PbAs2O4 (P21/c): theory against experiment

Volume. Calculations give 17.44 Å³/atom with r2SCAN and 16.44 Å³/atom with r2SCAN+rVV10. In the lab it is 16.76 Å³/atom (diffraction).